Calculated properties

- NbO2 in Pbca: r2SCAN meta-GGA V/N 11 Å³/atom; vs measured: NbO2 (I41/a): volume = 11.72 Å³/atom (diffraction)
- C21H10BrClMnNO4 in P-1: r²SCAN+rVV10 energy above the hull (EAH) 313 meV per atom, E_coh 5.50 eV atom⁻¹, theoretical density 1.83 g/cm³
- Ag3BiO3 in I41: r2SCAN meta-GGA electron DOS mass m_de 2.4 m₀, effective density of states at the conduction band edge at 300 K 9.6e+19 cm⁻³, CB1–CB2 separation 0.10 eV, m_h* 5.1 m₀, valence-band density-of-states effective mass 7.3 m₀, valence-band effective DOS at 300 K 4.9e+20 cm⁻³
- Pb₂InAlS₅ in Cmc2₁, #36: r2SCAN meta-GGA V/N 24 Å³/atom
- Rb₂NaPbF₆ in I4/m, #87: r2SCAN meta-GGA hole effective mass in the ab plane 5.3 m₀, hole effective mass along the c axis 31 m₀
- LiLaS2 in P21/c: r2SCAN meta-GGA electron DOS mass m_de 0.90 m₀, effective density of states at the conduction band edge at 300 K 2.1e+19 cm⁻³, CB1–CB2 separation 0.33 eV, m_h* 0.79 m₀, valence-band density-of-states effective mass 1.0 m₀, valence-band effective DOS at 300 K 2.6e+19 cm⁻³
- Na₂CoGa₂O₆ in C2/m, #12: r²SCAN+U ΔH_f -1.8 eV atom⁻¹
- MnFeSe₄ in P2/m, #10: r²SCAN+rVV10 number of electrons in occupied 3d states per Mn atom 5.3, centre of gravity of the occupied Mn 3d states with respect to the Fermi energy -3.57 eV, number of electrons in occupied 3d states per Fe atom 6.5, centre of gravity of the occupied Fe 3d states with respect to the Fermi energy -3.13 eV, number of electrons in occupied 4p states per Se atom 4.5, centre of gravity of the occupied Se 4p states with respect to the Fermi energy -3.39 eV
- Ni6GaGe in Fm-3m: r2SCAN meta-GGA (remark: metallic, and in good metals electrons carry most of the heat) B/G 2.10, speed of sound (longitudinal) 6.06 km s⁻¹, shear sound velocity 3.27 km s⁻¹, average sound velocity 3.65 km s⁻¹, T_D 488 K, minimum lattice thermal conductivity κ_min 1.4 W/(m K)
- C16H26N2O7 in P1: r²SCAN+rVV10 shifted to the HSE06 gap RI at 589 nm (vibration direction 30° from b) 1.56, n(589 nm) at 55° from the a axis 1.68, n(589 nm) at 41° from the a axis 1.69
- MgPt₄Al₃ in Pmma, #51: r2SCAN meta-GGA real relative permittivity (n² − k²) at 633 nm -10, imaginary permittivity ε″ at 633 nm 14
- Y₂Au₂Ga₃ in C2/m, #12: r2SCAN meta-GGA ħω_p (intraband, unscreened) 4.12 eV, lowest principal unscreened plasma frequency 3.64 eV, lowest plasmon energy 13.83 eV, LSPR quality factor −ε′/ε″ (λ = 633 nm) 0.16, fraction of incident sunlight absorbed by an opaque specimen 39 %, luminous transmittance T_lum for a 10 nm thin film 25 %